Computed values

compound  symmetry  functional  remark  formation energy per atom [eV/atom]  measured
ordered In$_{0.75}$Ga$_{0.25}$Se  R3m  rev-vdW-DF2  -  -0.49  -
Hf$_{4}$WIn$_{3}$  P4/mmm  DFT-PBEsol  -  -0.15  -
PbCd$_{4}$Se$_{5}$  I$\bar{4}$  r²SCAN-L  -  -0.64  -
NaHgTe  C2/m  WC  -  -0.44  -
MnIrZn$_{4}$  Immm  MACE-MPA-0 (machine-learned potential)  not the ground state  -0.14  -
Ba$_{2}$SrInO  P4/mmm  BLYP  -  -1.34  -
Ba2Al3FeO8  P3  DFT-r2SCAN  -  -3.00  -
Pd$_{3}$In  Fm$\bar{3}$m  PET-OMat-S (machine-learned potential)  -  -0.43  Pd3In (I4/mmm): formation enthalpy = -212.6 kJ/mol, or -0.5509 eV/atom (powder, 320 K, liquid-tin solution calorimetry)
silver copper sulfide  Cmcm  DFT-PBEsol  -  -0.11  -
Na$_{2}$Zn$_{2}$BiAs  P$\bar{4}$m2  MS1  -  -0.16  -
MoN  P63/mmc  WC  doubtful: it includes the strain energy of another functional's geometry  -0.58  MoN (phase not stated): formation enthalpy = -70 kJ/mol
MnRu  Imma  BEEF-vdW  doubtful: it includes the strain energy of another functional's geometry  0.10  -
Y4PtTe3  Cmmm  SevenNet-l3i5 (machine-learned potential)  -  -1.34  -
Bi$_{2}$Si$_{2}$O$_{7}$  C2/m  DFT-PBEsol  -  -2.18  -
Al$_{2}$Ga$_{3}$P$_{4}$As  R3m  DFT-r2SCAN  -  -0.58  -
TaNb$_{2}$S$_{3}$Se$_{3}$  P3m1  HSE06+D3(BJ)  doubtful: it includes the strain energy of another functional's geometry  -1.04  -
Pb$_{3}$Hg$_{2}$Se$_{5}$  R$\bar{3}$m  DFT-r2SCAN  -  -0.44  -
NiSn$_{4}$  P3$_{1}$21  DFT-PBEsol  -  -0.13  -
LaYLiAl  P4mm  PET-OMat-S (machine-learned potential)  -  -0.18  -
Sc$_{5}$RhAg$_{4}$  P4/mmm  TM  doubtful: it includes the strain energy of another functional's geometry  -0.36  -
ordered MgS$_{0.5}$Te$_{0.5}$  Pmc2$_{1}$  DFT-PBEsol  -  -1.10  -
Pb$_{3}$SnSe$_{4}$  R$\bar{3}$m  DFT-r2SCAN  -  -0.61  -
Sr$_{2}$Ni$_{4}$Mg$_{3}$Zn$_{3}$  P6/mmm  LAK  doubtful: it includes the strain energy of another functional's geometry  -0.06  -
CdHgZn$_{2}$S$_{4}$  Ama2  DFT-r2SCAN  -  -0.72  -